First-principles data

We ran DFT (r2SCAN) on AlFe$_{10}$B$_3$ [Fm-3m, cubic] and found that its volume is 10.8 Å³ per atom.

When ZnHg$_4$Se$_5$ [R3m, rhombohedral] is calculated with r²SCAN+rVV10, the volume is 27.6 Å³ per atom.

We ran DFT (r2SCAN) on Nb$_2$Ti$_5$O$_{14}$ [P4$_2$/mnm, tetragonal] and found that its volume is 10.9 Å³ per atom.

When Ga$_4$Se$_3$ [Pnnm, orthorhombic] is calculated with r²SCAN+rVV10, the volume is 22.6 Å³ per atom.

When SnMg$_{56}$Si$_7$N$_{48}$ [F222, orthorhombic] is calculated with DFT (r2SCAN), the volume is 11.5 Å³ per atom.

We ran DFT (LDA) on AlPO$_4$ (aluminium phosphate) [P2$_1$, monoclinic] and found that its volume is 15.0 Å³ per atom. Experimentally, AlPO4 (P3121) has a volume of 12.89 Å³/atom (diffraction).

We ran r²SCANh on Y16AgZn7S32 [P-43m] and found that its volume is 23.8 Å³ per atom.

We ran DFT (r2SCAN) on ZnNi$_{14}$Si [I4/mmm, tetragonal] and found that its volume is 10.6 Å³ per atom.

We ran DFT (r2SCAN) on Zr6C2N [P-3m1] and found that its volume is 17.1 Å³ per atom.

We ran r²SCAN+rVV10 on Au$_6$TlRb$_3$Se$_5$ [P-62c, hexagonal] and found that its volume is 29.2 Å³ per atom.

When AlHfAu$_2$ [Fm-3m, cubic] is calculated with DFT (r2SCAN), the volume is 17.7 Å³ per atom.

We ran DFT (r2SCAN) on GaFe$_5$ [Cmmm, orthorhombic] and found that its volume is 12.1 Å³ per atom.

We ran hybrid DFT (HSE06) on Cd$_2$Sb$_2$O$_7$ (cadmium pyroantimonate) [Fd-3m, cubic] and found that its volume is 12.4 Å³ per atom.

We ran r²SCAN+rVV10 on DyNaS$_2$ [R-3m, rhombohedral] and found that its volume is 22.2 Å³ per atom.

We ran hybrid DFT (HSE06) on Zn3Ta2O8 [C2/c] and found that its volume is 12.4 Å³ per atom. Measurements on Zn3Ta2O8 (C2/c) find a volume of 12.26 Å³/atom (diffraction).

We ran MS2 on Sn$_2$GaPd$_9$ [I4mm, tetragonal] and found that its volume is 15.4 Å³ per atom.

When Sr7CoRh8Te8O48 [P1] is calculated with hybrid DFT (HSE06), the volume is 13.9 Å³ per atom.

We ran DFT (r2SCAN) on CuSbSe [Pmn21] and found that its volume is 21.4 Å³ per atom.

We ran DFT (r2SCAN) on Bi$_4$Ti$_3$Ca [P-3m1, trigonal] and found that its volume is 32.2 Å³ per atom.

When Mo$_3$NbB$_4$ [Amm2, orthorhombic] is calculated with DFT (r2SCAN), the volume is 10.6 Å³ per atom.

When SnHg$_2$SiP$_4$ [I-4, tetragonal] is calculated with hybrid DFT (HSE06), the volume is 23.1 Å³ per atom.

When InB$_3$O$_6$ [C2, monoclinic] is calculated with DFT (r2SCAN), the volume is 12.0 Å³ per atom.

When Cu(NH$_3$)$_2$(C$_2$N$_3$)$_2$ [P2$_1$/c, monoclinic] is calculated with r²SCAN+rVV10, the volume is 10.8 Å³ per atom. When it is measured, the volume is 11.93 Å³/atom (298 K, diffraction).

We ran DFT (r2SCAN) on Ac5C2Br9 [P-1] and found that its volume is 30.9 Å³ per atom.